* GdY3V4O16 (C222): r2SCAN meta-GGA bulk modulus 138 GPa
* ferrous orthotitanate (C2/c): r²SCAN+U average volume per atom 11.2 Å³ per atom; vs measured: Fe2TiO4 (Fd-3m): volume 11.14 Å³/atom (diffraction)